Relaxed structures from a DFT study of Nb on Sb's site in Sb2S3 (Pnma)

They can include metastable forms and reference structures, such as a clean host or a free molecule. Learned potentials proposed many of the starting structures, and made any amorphous part.

A periodic cell (NbS72Sb47, charge +2), relaxed in r2SCAN+rVV10:
120
Lattice="0 11.4668 -11.2231 0 -11.4668 -11.2231 -11.522 0 -11.2231" pbc="T T T"
Sb -11.501 3.159 -29.543
Sb -9.644 -1.16 -28.061
S -7.681 1.442 -27.004
S -11.518 1.461 -26.985
S -7.665 -2.249 -26.402
Sb -9.589 2.546 -25.717
S -9.592 -5.194 -25.587
S -9.689 6.205 -25.496
S -9.607 0.521 -24.211
S -5.783 0.492 -24.222
Sb -9.609 -3.187 -24.016
Sb -5.809 -3.241 -23.983
S -11.396 -8.076 -23.603
S -7.66 3.439 -23.444
S -11.502 3.464 -23.42
S -11.494 -4.3 -22.778
S -7.718 -4.329 -22.746
S -7.757 7.232 -22.743
Nb -11.469 -10.193 -22.593
Sb -7.693 1.156 -22.471
Sb -3.866 1.156 -22.501
Sb -11.518 1.193 -22.45
Sb -5.67 4.524 -21.769
S -10.393 10.614 -21.809
Sb -9.535 -6.894 -21.669
Sb -9.528 4.586 -21.683
S -5.833 -1.451 -21.368
S -2.221 -1.452 -21.364
S -9.59 -1.43 -21.407
S -9.716 -9.243 -20.887
S -1.68 2.042 -20.941
S -5.666 2.236 -20.786
S -9.554 2.324 -20.681
Sb -0.157 -2.272 -20.24
Sb -11.495 -2.553 -20.134
Sb -3.999 -2.624 -20.069
Sb -7.73 -2.537 -20.115
S -3.679 5.064 -20.019
S -7.555 5.19 -19.975
S -11.515 -6.324 -19.945
S -7.737 -6.307 -19.931
S -3.817 -6.274 -19.877
S -11.483 5.244 -19.898
Sb -7.518 8.97 -19.915
S -7.804 11.073 -18.672
S -11.473 -0.538 -18.593
S -7.723 -0.561 -18.543
S -3.946 -0.593 -18.534
S -0.122 -0.432 -18.534
Sb -11.468 3.182 -18.452
Sb -7.691 -8.317 -18.36
Sb -7.61 3.172 -18.444
Sb -3.77 3.104 -18.333
S -5.894 8.144 -18.124
S -1.954 -3.452 -17.828
S -9.638 8.044 -17.843
S -9.618 -3.492 -17.743
S -5.852 -3.499 -17.725
S -5.791 -7.222 -17.157
S -9.502 4.287 -17.193
S -5.644 4.28 -17.207
S -1.889 -7.264 -17.085
S -9.622 -7.175 -17.114
S -1.893 4.288 -17.119
Sb -5.751 10.351 -16.91
Sb -9.632 -1.199 -16.8
Sb -5.792 -1.217 -16.781
Sb -1.977 -1.198 -16.796
Sb -0.083 -4.551 -16.137
Sb -7.825 6.929 -16.102
Sb -7.699 -4.625 -15.98
Sb -3.885 -4.608 -16.032
Sb -3.857 6.848 -15.957
S -11.422 1.428 -15.818
S -3.803 1.439 -15.771
S -7.614 1.454 -15.794
S -3.798 -10.074 -15.731
S -3.977 9.213 -15.242
S -0.014 -2.302 -15.107
S -7.731 -2.375 -14.951
S -3.875 -2.346 -15.047
Sb -1.824 -8.963 -14.579
Sb -9.525 2.605 -14.593
Sb -5.733 -8.939 -14.508
Sb -5.722 2.535 -14.49
Sb -1.901 2.549 -14.476
S -5.756 -5.277 -14.254
S -1.913 -5.231 -14.329
S -5.793 6.238 -14.316
S -2.046 6.266 -14.299
S -5.72 0.515 -12.972
S -1.903 0.531 -12.964
S -9.6 0.634 -13.01
S -1.671 -10.955 -12.877
Sb -9.667 -3.188 -12.893
Sb -5.796 -3.229 -12.751
Sb -1.925 -3.212 -12.8
Sb -2.008 8.287 -12.717
S -3.792 -8.073 -12.308
S -3.827 3.439 -12.167
S -7.622 3.452 -12.21
S -3.792 -4.325 -11.501
S -3.921 7.137 -11.469
S -0.127 7.21 -11.527
Sb -7.69 1.175 -11.253
Sb -3.842 1.162 -11.203
Sb -1.821 -7.024 -10.475
Sb -5.701 4.525 -10.468
Sb -1.86 4.585 -10.4
S -1.837 -1.432 -10.188
S -5.682 -1.501 -10.132
S -5.761 2.267 -9.448
S -1.887 2.308 -9.415
Sb -3.734 -2.571 -8.938
S -3.777 -0.513 -7.423
Sb -3.82 3.149 -7.205
S -1.893 -3.446 -6.627
Sb -1.93 -1.171 -5.681
Sb -0.006 -4.541 -4.887
S -0.059 -2.322 -3.813

A periodic cell (NbS72Sb47, atomic moments summing to 1.3 μB), relaxed in r2SCAN+rVV10:
120
Lattice="0 11.4668 -11.2231 0 -11.4668 -11.2231 -11.522 0 -11.2231" pbc="T T T"
S -11.357 -0.503 -29.744
Sb -9.482 -1.195 -27.998
Sb -11.39 -4.566 -27.306
S -7.703 1.426 -26.982
S -11.52 1.452 -26.986
S -11.473 -2.308 -26.283
S -7.593 -2.342 -26.214
Sb -9.608 2.532 -25.706
S -9.565 -5.231 -25.5
S -9.623 0.522 -24.182
S -5.786 0.508 -24.197
Sb -9.545 -3.191 -23.999
Sb -5.666 -3.187 -23.963
S -7.689 3.433 -23.422
S -11.367 7.197 -22.769
S -7.646 -4.287 -22.722
S -7.59 7.15 -22.705
Sb -3.837 1.153 -22.482
Sb -7.691 1.182 -22.431
Sb -9.723 -6.966 -21.85
S -1.217 -1.027 -21.703
Sb -5.749 4.545 -21.643
Sb -9.618 4.568 -21.645
S -9.636 -1.436 -21.391
S -9.327 10.007 -21.351
S -5.773 -1.475 -21.337
S -9.814 -9.314 -20.901
S -1.82 2.255 -20.843
S -9.608 2.305 -20.65
S -5.762 2.279 -20.667
Sb -11.355 9.075 -20.206
Sb -7.722 -2.553 -20.13
Sb -11.51 -2.549 -20.108
Sb -7.514 8.845 -20.074
S -7.767 -6.345 -19.974
S -3.904 -6.237 -19.939
Sb -3.926 -2.465 -19.915
S -7.681 5.213 -19.892
S -3.809 5.18 -19.946
S -7.68 -0.489 -18.639
S -3.668 -0.376 -18.634
S -7.572 10.869 -18.526
Sb -7.712 -8.308 -18.395
Sb -7.69 3.191 -18.402
Sb -3.833 3.207 -18.381
Sb -0.007 3.201 -18.404
S -5.57 -3.3 -18.111
S -9.576 -3.419 -17.861
S -1.836 -3.426 -17.81
S -9.501 7.982 -17.736
S -5.662 7.973 -17.712
S -5.821 -7.21 -17.16
S -1.964 -7.154 -17.172
S -9.613 -7.169 -17.149
S -9.609 4.271 -17.115
S -5.739 4.268 -17.123
S -1.892 4.311 -17.139
Sb -9.535 -1.147 -16.891
Sb -5.698 -1.094 -16.894
Sb -1.794 -1.159 -16.809
Sb -5.67 10.255 -16.769
Sb -11.497 -4.529 -16.111
Sb -3.666 -4.539 -16.086
Sb -7.648 -4.609 -15.984
Sb -7.597 6.869 -16.003
Sb -3.78 6.855 -15.949
S -3.868 -10.013 -15.782
S -3.834 1.453 -15.768
S -7.715 1.4 -15.716
S -7.522 -2.252 -15.241
S -11.419 -2.291 -15.068
S -3.826 -2.255 -15.15
S -3.752 9.133 -14.978
Sb -5.787 -8.94 -14.501
Sb -1.961 -8.885 -14.537
Sb -9.662 2.497 -14.475
Sb -5.78 2.498 -14.464
Sb -1.925 2.532 -14.479
S -9.454 -5.178 -14.312
S -5.715 -5.214 -14.318
S -1.915 -5.194 -14.328
S -1.792 6.249 -14.269
S -5.676 6.216 -14.212
S -1.933 -10.876 -12.985
S -5.761 0.48 -12.973
S -1.917 0.512 -12.973
Sb -5.696 -3.219 -12.776
Sb -1.892 -3.17 -12.784
S -9.798 0.533 -12.849
Sb -1.803 8.335 -12.829
Sb -9.48 -3.157 -12.713
S -0.058 -7.99 -12.264
S -7.727 3.389 -12.25
S -3.882 -8.035 -12.219
S -3.852 3.431 -12.226
S -0.009 3.453 -12.199
S -3.801 -4.306 -11.523
S -0.001 -4.275 -11.535
S -3.685 7.275 -11.492
Nb -0.156 -10.304 -11.263
Sb -7.84 1.146 -11.197
Sb -3.918 1.17 -11.243
Sb -0.037 1.186 -11.223
Sb -1.907 -6.907 -10.562
Sb -1.976 4.572 -10.462
Sb -5.861 4.551 -10.434
S -1.909 -1.439 -10.16
S -5.67 -1.456 -10.119
S -5.803 2.277 -9.477
S -1.943 2.327 -9.445
Sb -3.768 -2.554 -8.878
S -0.003 -6.296 -8.776
S -0.011 5.25 -8.703
S -0.004 -0.517 -7.37
S -3.783 -0.562 -7.315
Sb -3.87 3.192 -7.212
Sb -0.02 3.222 -7.21
S -1.863 -3.464 -6.528
Sb -1.835 -1.176 -5.567
S -0.055 1.442 -4.553

A periodic cell (NbS72Sb47, charge -2, atomic moments summing to 1.3 μB), relaxed in r2SCAN+rVV10:
120
Lattice="0 11.4668 -11.2231 0 -11.4668 -11.2231 -11.522 0 -11.2231" pbc="T T T"
S -11.385 -0.566 -29.745
Sb -9.616 -1.154 -27.976
S -7.749 1.453 -26.984
S -7.669 -2.403 -26.056
Sb -9.639 2.52 -25.677
S -9.671 6.237 -25.509
S -9.682 -5.252 -25.412
S -9.65 0.498 -24.171
S -5.821 0.465 -24.203
Sb -9.669 -3.195 -23.983
Sb -5.799 -3.204 -23.981
S -11.519 -7.908 -23.538
S -7.708 3.409 -23.428
S -7.732 -4.269 -22.691
S -11.503 7.195 -22.682
S -7.819 7.271 -22.688
Nb -11.443 -10.232 -22.566
Sb -7.628 1.148 -22.439
Sb -3.677 1.087 -22.423
S -10.502 10.544 -22.039
Sb -9.642 -6.891 -21.789
Sb -5.673 4.525 -21.677
Sb -9.599 4.561 -21.636
S -5.883 -1.441 -21.353
S -2.214 -1.421 -21.443
S -9.712 -1.447 -21.315
S -9.743 -9.202 -20.89
S -1.746 2.154 -20.942
S -5.77 2.274 -20.669
S -9.629 2.305 -20.636
Sb -3.937 -2.6 -20.217
Sb -11.022 9.024 -20.186
Sb -7.786 -2.541 -20.082
S -3.786 5.126 -19.979
S -7.76 -6.32 -19.948
S -3.88 -6.265 -19.884
S -7.676 5.228 -19.927
Sb -7.955 8.723 -19.866
S -3.866 -0.576 -18.58
S -7.729 -0.507 -18.578
S -7.785 10.838 -18.526
Sb -7.739 -8.307 -18.371
Sb -7.675 3.186 -18.449
Sb -3.823 3.175 -18.392
Sb -0.02 3.191 -18.411
S -1.93 -3.525 -17.76
S -9.682 -3.406 -17.825
S -5.847 -3.448 -17.767
S -5.809 7.939 -17.633
S -9.551 7.954 -17.582
S -9.661 -7.164 -17.157
S -9.608 4.307 -17.182
S -5.714 4.278 -17.169
S -5.849 -7.201 -17.143
S -1.978 -7.201 -17.111
S -1.916 4.308 -17.149
Sb -5.802 -1.147 -16.873
Sb -1.995 -1.259 -16.826
Sb -9.674 -1.177 -16.788
Sb -5.768 10.213 -16.718
Sb -3.922 -4.533 -16.058
Sb -7.74 -4.534 -16.04
Sb -0.132 -4.607 -15.947
Sb -7.726 6.841 -15.92
Sb -3.869 6.866 -15.901
S -3.833 1.441 -15.764
S -7.669 1.5 -15.805
S -3.868 -10.042 -15.713
S -0.033 1.442 -15.749
S -7.775 -2.257 -15.071
S -3.889 -2.258 -15.088
S -0.079 -2.343 -14.973
S -3.882 9.179 -14.983
Sb -9.589 2.673 -14.604
Sb -1.938 -8.904 -14.509
Sb -1.934 2.527 -14.454
Sb -5.749 2.552 -14.512
Sb -5.798 -8.968 -14.434
S -5.857 -5.138 -14.271
S -2.052 -5.22 -14.239
S -1.925 6.321 -14.192
S -5.717 6.176 -14.143
S -9.631 0.67 -13.096
S -5.781 0.526 -12.999
S -1.804 -10.899 -12.916
Sb -9.699 -3.155 -12.871
S -1.948 0.507 -12.945
Sb -2.017 -3.165 -12.742
Sb -5.88 -3.127 -12.657
Sb -1.942 8.435 -12.469
S -3.868 -8.071 -12.247
S -3.874 3.424 -12.191
S -0.035 3.424 -12.175
S -7.671 3.46 -12.232
S -3.958 -4.286 -11.475
S -0.132 -4.248 -11.456
S -3.818 7.15 -11.409
Sb -7.808 1.138 -11.339
Sb -3.923 1.165 -11.187
Sb -0.028 1.158 -11.205
Sb -1.843 -6.949 -10.647
Sb -5.826 4.537 -10.438
Sb -1.971 4.566 -10.416
S -5.935 -1.473 -10.1
S -2.069 -1.451 -10.101
S -5.811 2.274 -9.459
S -1.969 2.297 -9.417
Sb -4.035 -2.557 -8.919
S -0.038 -6.305 -8.784
Sb -0.122 -2.547 -8.827
S -0.037 5.235 -8.685
S -3.978 -0.565 -7.302
S -0.117 -0.504 -7.345
Sb -3.896 3.17 -7.19
Sb -0.029 3.203 -7.189
S -2.01 -3.452 -6.536
Sb -1.994 -1.179 -5.599
Sb -0.134 -4.563 -4.743
S -0.005 1.494 -4.55
S -0.049 -2.253 -3.835

A periodic cell (NbS72Sb47, charge -1, atomic moments summing to 0.7 μB), relaxed in r2SCAN+rVV10:
120
Lattice="0 11.4668 -11.2231 0 -11.4668 -11.2231 -11.522 0 -11.2231" pbc="T T T"
S -11.352 -0.527 -29.781
Sb -9.582 -1.156 -28.004
S -7.723 1.44 -27.003
S -7.662 -2.386 -26.106
Sb -9.632 2.518 -25.708
S -9.619 6.213 -25.566
S -9.662 -5.252 -25.447
S -9.639 0.493 -24.202
S -5.803 0.476 -24.233
Sb -9.642 -3.202 -23.998
Sb -5.772 -3.204 -23.994
S -11.491 -8.046 -23.528
S -7.699 3.404 -23.456
S -7.708 -4.283 -22.716
S -11.459 7.2 -22.712
S -7.763 7.23 -22.731
Sb -3.795 1.073 -22.494
Sb -7.673 1.148 -22.449
S -10.364 10.579 -22.088
Sb -9.665 -6.905 -21.779
Sb -5.726 4.521 -21.72
Sb -9.621 4.55 -21.682
S -2.099 -1.372 -21.49
S -5.831 -1.436 -21.382
S -9.681 -1.461 -21.349
S -9.786 -9.231 -20.882
S -1.78 2.135 -20.923
S -9.616 2.289 -20.683
S -5.766 2.263 -20.715
Sb -3.84 -2.521 -20.229
Sb -10.999 9.08 -20.226
Sb -7.739 -2.551 -20.112
S -7.774 -6.341 -19.969
S -3.766 5.107 -20.027
S -7.672 5.207 -19.965
S -3.874 -6.266 -19.915
Sb -7.884 8.753 -19.936
S -7.706 -0.512 -18.613
S -3.83 -0.536 -18.593
Sb -7.678 3.18 -18.467
S -7.734 10.84 -18.545
Sb -7.731 -8.326 -18.392
Sb -3.824 3.169 -18.395
Sb -0.02 3.176 -18.399
S -9.646 -3.424 -17.861
S -1.893 -3.5 -17.805
S -5.792 -3.442 -17.831
S -5.777 7.938 -17.657
S -9.544 7.969 -17.641
S -9.651 -7.182 -17.166
S -5.837 -7.213 -17.175
S -9.597 4.312 -17.216
S -5.715 4.282 -17.199
S -1.92 4.304 -17.151
S -1.957 -7.197 -17.148
Sb -5.768 -1.152 -16.905
Sb -9.629 -1.188 -16.833
Sb -1.944 -1.246 -16.834
Sb -5.743 10.222 -16.752
Sb -7.673 -4.554 -16.091
Sb -3.846 -4.544 -16.117
Sb -0.064 -4.599 -15.989
Sb -7.693 6.856 -15.955
Sb -3.852 6.87 -15.94
S -3.847 1.437 -15.779
S -0.027 1.444 -15.772
S -7.698 1.485 -15.8
S -3.843 -10.039 -15.743
S -7.723 -2.284 -15.11
S -3.848 -2.271 -15.135
S -0.047 -2.336 -15.009
S -3.85 9.168 -14.997
Sb -9.61 2.685 -14.613
Sb -5.782 -8.95 -14.489
Sb -1.922 -8.905 -14.527
Sb -5.769 2.537 -14.517
Sb -1.94 2.528 -14.482
S -5.799 -5.165 -14.324
S -2.004 -5.221 -14.287
S -5.71 6.185 -14.186
S -1.885 6.3 -14.227
S -9.68 0.708 -13.064
S -5.801 0.518 -13.004
S -1.951 0.504 -12.976
S -1.821 -10.909 -12.915
Sb -9.643 -3.209 -12.92
Sb -1.983 -3.187 -12.763
Sb -5.836 -3.169 -12.717
Sb -1.902 8.379 -12.593
S -3.865 -8.079 -12.272
S -3.88 3.417 -12.209
S -0.029 3.414 -12.212
S -7.685 3.466 -12.236
S -3.917 -4.304 -11.501
S -0.1 -4.274 -11.487
S -3.787 7.167 -11.449
Nb -0.03 -10.297 -11.263
Sb -7.817 1.156 -11.322
Sb -0.04 1.146 -11.244
Sb -3.934 1.154 -11.209
Sb -1.873 -6.988 -10.624
Sb -5.831 4.539 -10.474
Sb -1.975 4.56 -10.441
S -5.917 -1.48 -10.135
S -2.04 -1.457 -10.134
S -5.813 2.274 -9.485
S -1.962 2.288 -9.45
Sb -3.999 -2.554 -8.944
Sb -0.088 -2.558 -8.861
S -0.051 -6.318 -8.782
S -0.023 5.228 -8.721
S -0.083 -0.517 -7.372
S -3.943 -0.565 -7.33
Sb -3.873 3.169 -7.221
Sb -0.02 3.198 -7.218
S -1.98 -3.458 -6.566
Sb -1.955 -1.186 -5.63
Sb -0.087 -4.568 -4.805
S 0.001 1.492 -4.581
S -0.01 -2.276 -3.867

A periodic cell (NbS72Sb47, charge +1, atomic moments summing to 0.7 μB), relaxed in r2SCAN+rVV10:
120
Lattice="0 11.4668 -11.2231 0 -11.4668 -11.2231 -11.522 0 -11.2231" pbc="T T T"
Sb -11.517 3.178 -29.608
Sb -9.669 -1.16 -28.052
S -7.692 1.453 -27.007
S -7.665 -2.249 -26.4
Sb -9.598 2.548 -25.718
S -9.582 -5.193 -25.576
S -9.703 6.225 -25.508
S -9.614 0.521 -24.213
S -5.78 0.496 -24.217
Sb -9.605 -3.178 -24.017
Sb -5.804 -3.227 -23.991
S -11.439 -8.02 -23.557
S -7.675 3.443 -23.455
S -11.504 3.467 -23.414
S -11.495 -4.289 -22.783
S -7.7 -4.316 -22.749
S -7.797 7.259 -22.74
Nb -11.441 -10.282 -22.61
Sb -7.66 1.163 -22.5
Sb -11.504 1.198 -22.44
Sb -3.785 1.182 -22.447
S -10.364 10.524 -21.789
Sb -9.573 -6.921 -21.731
Sb -9.526 4.575 -21.689
Sb -5.65 4.553 -21.704
S -2.195 -1.451 -21.365
S -9.587 -1.436 -21.406
S -5.824 -1.446 -21.356
S -1.682 2.117 -20.969
S -9.714 -9.259 -20.9
S -5.673 2.252 -20.768
S -9.564 2.328 -20.669
Sb -0.148 -2.322 -20.222
Sb -11.501 -2.553 -20.128
Sb -3.988 -2.62 -20.08
Sb -7.727 -2.542 -20.115
S -11.507 -6.319 -20.002
S -7.732 -6.319 -19.952
S -3.711 5.091 -20.017
S -7.565 5.205 -19.959
S -3.839 -6.276 -19.883
S -11.5 5.256 -19.908
Sb -7.545 8.979 -19.923
S -7.824 11.076 -18.666
S -11.482 -0.523 -18.608
S -7.718 -0.559 -18.545
S -3.929 -0.597 -18.531
S -0.133 -0.459 -18.534
Sb -11.478 3.2 -18.461
Sb -7.702 -8.304 -18.371
Sb -3.787 3.141 -18.397
Sb -7.623 3.18 -18.427
S -5.909 8.155 -18.134
S -9.633 -3.474 -17.761
S -1.979 -3.475 -17.777
S -9.65 8.038 -17.827
S -5.844 -3.494 -17.729
S -9.517 4.307 -17.198
S -5.662 4.265 -17.182
S -1.897 4.296 -17.156
S -9.639 -7.168 -17.141
S -5.8 -7.217 -17.149
S -1.906 -7.244 -17.095
Sb -5.762 10.358 -16.911
Sb -9.646 -1.186 -16.799
Sb -5.809 -1.215 -16.779
Sb -1.993 -1.196 -16.79
Sb -0.101 -4.554 -16.119
Sb -7.83 6.927 -16.099
Sb -7.709 -4.619 -15.968
Sb -3.9 -4.603 -16.023
Sb -3.861 6.854 -15.971
S -3.798 1.428 -15.774
S -11.431 1.452 -15.812
S -7.627 1.459 -15.789
S 0 1.457 -15.77
S -3.806 -10.065 -15.73
S -3.974 9.22 -15.255
S -0.016 -2.307 -15.082
S -7.746 -2.348 -14.979
S -3.892 -2.343 -15.023
Sb -9.539 2.621 -14.563
Sb -1.828 -8.959 -14.544
Sb -5.742 -8.946 -14.496
Sb -5.716 2.528 -14.502
Sb -1.906 2.542 -14.492
S -1.932 -5.233 -14.31
S -5.786 6.247 -14.318
S -2.053 6.28 -14.315
S -5.802 -5.257 -14.238
S -5.713 0.506 -12.979
S -1.891 0.532 -12.966
S -9.599 0.628 -13.01
S -1.701 -10.976 -12.899
Sb -9.693 -3.16 -12.876
Sb -1.944 -3.199 -12.803
Sb -5.825 -3.196 -12.747
Sb -2.014 8.294 -12.716
S -3.786 -8.065 -12.304
S -7.623 3.423 -12.229
S -3.822 3.434 -12.182
S -3.835 -4.298 -11.513
S -3.916 7.145 -11.472
S -0.13 7.197 -11.546
Sb -7.68 1.157 -11.241
Sb -3.83 1.163 -11.222
Sb -1.792 -6.978 -10.626
Sb -5.735 4.522 -10.452
Sb -1.877 4.578 -10.407
S -1.847 -1.439 -10.193
S -5.708 -1.488 -10.134
S -5.769 2.256 -9.457
S -1.894 2.309 -9.413
Sb -3.754 -2.564 -8.935
S -3.795 -0.498 -7.437
Sb -3.83 3.157 -7.186
S -1.907 -3.427 -6.652
Sb -1.943 -1.154 -5.693
Sb -0.005 -4.525 -4.907
S -0.074 -2.301 -3.842

A periodic cell (NbS72Sb47, charge -4, atomic moments summing to 1.3 μB), relaxed in r2SCAN+rVV10:
120
Lattice="0 11.4668 -11.2231 0 -11.4668 -11.2231 -11.522 0 -11.2231" pbc="T T T"
S -11.369 -0.556 -29.83
Sb -11.054 2.598 -29.284
Sb -9.583 -1.097 -28.107
S -11.464 1.453 -27.013
S -7.758 1.466 -27.004
S -7.61 -2.387 -26.132
S -9.635 -5.234 -25.507
Sb -9.576 2.617 -25.532
S -9.633 6.261 -25.511
S -9.614 0.505 -24.251
S -5.834 0.485 -24.33
Sb -9.622 -3.175 -24.107
Sb -5.771 -3.173 -24.084
S -11.489 3.45 -23.487
S -7.694 3.427 -23.53
S -7.697 -4.22 -22.773
Nb -11.415 -10.232 -22.722
S -11.462 7.225 -22.736
S -7.768 7.325 -22.726
Sb -3.622 1.127 -22.529
Sb -7.553 1.165 -22.535
S -10.488 10.54 -22.126
Sb -9.58 -6.807 -21.703
Sb -9.605 4.552 -21.719
Sb -5.584 4.564 -21.656
S -2.199 -1.408 -21.487
S -9.668 -1.435 -21.386
S -5.866 -1.435 -21.412
S -9.685 -9.237 -21.109
S -1.7 2.123 -21.072
S -5.698 2.265 -20.797
S -9.583 2.337 -20.691
Sb -3.92 -2.613 -20.287
Sb -11.028 9.018 -20.277
Sb -7.759 -2.579 -20.194
S -11.46 -6.405 -20.075
S -7.767 -6.415 -20
S -3.693 5.12 -20.006
S -7.591 5.239 -20.01
S -3.901 -6.296 -19.938
Sb -7.997 8.7 -19.884
S -3.862 -0.588 -18.627
S -7.7 -0.546 -18.647
S -7.759 10.864 -18.637
Sb -11.5 3.208 -18.514
Sb -7.634 3.203 -18.506
Sb -3.749 3.21 -18.271
Sb -8.126 -8.787 -18.017
S -5.829 -3.468 -17.803
S -1.906 -3.506 -17.827
S -9.634 -3.44 -17.837
S -9.492 7.989 -17.672
S -5.766 7.956 -17.73
S -9.557 4.337 -17.297
S -1.863 -7.139 -17.181
S -5.741 4.324 -17.212
S -9.638 -7.064 -17.063
S -5.569 -7.078 -16.961
S -2.091 4.368 -16.956
Sb -5.79 -1.151 -16.922
Sb -2.04 -1.27 -16.834
Sb -9.617 -1.183 -16.844
Sb -5.656 10.204 -16.762
Sb -4 -4.596 -16.11
Sb -7.734 -4.547 -16.064
Sb -0.176 -4.593 -16.033
Sb -7.67 6.849 -15.988
Sb -3.782 6.837 -15.973
S -11.472 1.526 -15.881
S -7.625 1.515 -15.891
S -3.821 -10.021 -15.778
S -3.781 1.432 -15.836
S -7.738 -2.256 -15.113
S -3.867 -2.24 -15.148
S -3.848 9.205 -15.05
S -0.047 -2.334 -15.046
Sb -9.537 2.668 -14.659
Sb -1.977 2.653 -14.609
Sb -1.823 -8.867 -14.505
Sb -5.629 -8.85 -14.488
Sb -5.748 2.559 -14.51
S -2.007 -5.208 -14.298
S -5.819 -5.094 -14.277
S -5.691 6.186 -14.202
S -1.9 6.35 -14.218
S -9.594 0.644 -13.216
S -5.714 0.484 -13.12
S -1.853 0.536 -13.085
S -1.782 -10.94 -13.05
Sb -9.654 -3.098 -12.91
Sb -1.971 -3.131 -12.841
Sb -5.811 -3.055 -12.644
S -0.002 -7.939 -12.501
Sb -1.915 8.467 -12.51
S -3.833 -8.081 -12.422
S -7.583 3.398 -12.411
S -3.821 3.413 -12.324
S -0.084 -4.205 -11.557
S -3.894 -4.264 -11.53
S -3.779 7.171 -11.465
Sb -7.787 1.14 -11.39
Sb -3.959 1.169 -11.285
Sb -0.097 1.166 -11.318
Sb -1.665 -6.924 -10.624
Sb -5.898 4.525 -10.441
Sb -2.044 4.565 -10.446
S -5.816 -1.459 -10.159
S -1.986 -1.436 -10.166
S -5.799 2.201 -9.618
S -1.943 2.281 -9.537
Sb -3.96 -2.558 -8.977
Sb -0.069 -2.577 -8.948
S -0.027 5.248 -8.776
S -3.89 -0.567 -7.356
S -0.053 -0.546 -7.41
Sb -3.89 3.22 -7.014
S -1.944 -3.469 -6.562
Sb -1.907 -1.174 -5.658
Sb -0.084 -4.571 -4.791
S -0.001 -2.261 -3.877

A periodic cell (NbS72Sb47, charge -3, atomic moments summing to 0.7 μB), relaxed in r2SCAN+rVV10:
120
Lattice="0 11.4668 -11.2231 0 -11.4668 -11.2231 -11.522 0 -11.2231" pbc="T T T"
S -11.375 -0.545 -29.833
Sb -11.033 2.568 -29.271
Sb -9.589 -1.138 -28.095
S -7.753 1.447 -26.984
S -11.464 1.45 -26.994
S -7.636 -2.376 -26.155
S -9.647 -5.231 -25.514
Sb -9.575 2.61 -25.53
S -9.642 6.25 -25.527
S -5.815 0.485 -24.316
S -9.608 0.502 -24.238
Sb -9.645 -3.176 -24.099
Sb -5.78 -3.192 -24.076
S -11.488 -7.945 -23.777
S -7.679 3.423 -23.511
S -11.48 3.455 -23.475
Nb -11.391 -10.189 -22.778
S -7.719 -4.235 -22.78
S -11.467 7.222 -22.737
S -7.765 7.296 -22.745
Sb -7.552 1.148 -22.524
Sb -3.64 1.137 -22.545
S -10.526 10.573 -22.173
Sb -9.588 -6.803 -21.683
Sb -9.601 4.544 -21.722
Sb -5.585 4.54 -21.686
S -2.195 -1.424 -21.483
S -9.685 -1.445 -21.393
S -5.87 -1.441 -21.427
S -9.728 -9.251 -21.134
S -1.655 2.103 -21.1
S -5.65 2.227 -20.831
S -9.579 2.324 -20.689
Sb -3.922 -2.609 -20.283
Sb -11.002 9.065 -20.299
Sb -7.766 -2.576 -20.197
S -11.466 -6.39 -20.052
S -7.786 -6.417 -19.988
S -3.652 5.095 -20.023
S -7.546 5.208 -20.028
Sb -7.92 8.745 -19.975
S -3.928 -6.32 -19.938
S -7.72 -0.545 -18.655
S -3.884 -0.59 -18.633
S -7.735 10.851 -18.599
Sb -11.493 3.205 -18.522
Sb -7.613 3.176 -18.508
Sb -3.735 3.163 -18.257
Sb -8.103 -8.806 -17.998
S -9.652 -3.444 -17.851
S -5.841 -3.474 -17.812
S -1.909 -3.509 -17.848
S -9.527 7.975 -17.693
S -5.767 7.964 -17.719
S -9.536 4.338 -17.333
S -1.863 -7.151 -17.171
S -5.714 4.322 -17.235
S -9.623 -7.085 -17.05
S -5.568 -7.099 -16.952
Sb -2.04 -1.273 -16.857
Sb -9.643 -1.181 -16.867
Sb -5.809 -1.159 -16.926
S -2.088 4.348 -16.949
Sb -5.694 10.213 -16.754
Sb -3.972 -4.594 -16.122
Sb -0.151 -4.586 -16.055
Sb -7.735 -4.549 -16.093
Sb -7.699 6.861 -16.007
Sb -3.814 6.852 -15.972
S -11.457 1.539 -15.909
S -7.623 1.518 -15.895
S -3.805 -10.027 -15.772
S -3.792 1.444 -15.827
S -3.872 -2.245 -15.157
S -7.745 -2.271 -15.116
S -0.069 -2.334 -15.052
S -3.844 9.201 -15.032
Sb -9.544 2.707 -14.671
Sb -1.982 2.7 -14.628
Sb -1.802 -8.865 -14.528
Sb -5.621 -8.847 -14.491
Sb -5.763 2.584 -14.52
S -2.01 -5.215 -14.31
S -5.816 -5.116 -14.3
S -5.719 6.18 -14.217
S -1.907 6.341 -14.221
S -9.622 0.684 -13.216
S -1.736 -10.952 -13.055
S -5.713 0.502 -13.119
S -1.857 0.558 -13.073
Sb -9.66 -3.12 -12.928
Sb -1.983 -3.142 -12.852
Sb -5.825 -3.095 -12.703
Sb -1.925 8.44 -12.54
S -3.807 -8.084 -12.442
S -7.607 3.415 -12.423
S -3.826 3.43 -12.325
S -0.097 -4.21 -11.561
S -3.908 -4.255 -11.53
S -3.807 7.162 -11.478
Sb -7.683 1.175 -11.376
Sb -3.871 1.17 -11.327
Sb -0.072 1.171 -11.293
Sb -1.694 -6.913 -10.568
Sb -2.043 4.573 -10.451
Sb -5.906 4.537 -10.427
S -2.016 -1.433 -10.163
S -5.887 -1.454 -10.147
S -5.822 2.194 -9.638
S -1.948 2.277 -9.548
Sb -3.982 -2.538 -8.961
Sb -0.088 -2.576 -8.943
S -0.037 5.249 -8.777
S -3.907 -0.554 -7.351
S -0.067 -0.546 -7.41
Sb -3.887 3.2 -6.994
S -1.964 -3.469 -6.576
Sb -1.944 -1.187 -5.649
Sb -0.093 -4.573 -4.792
S -0.013 -2.265 -3.876
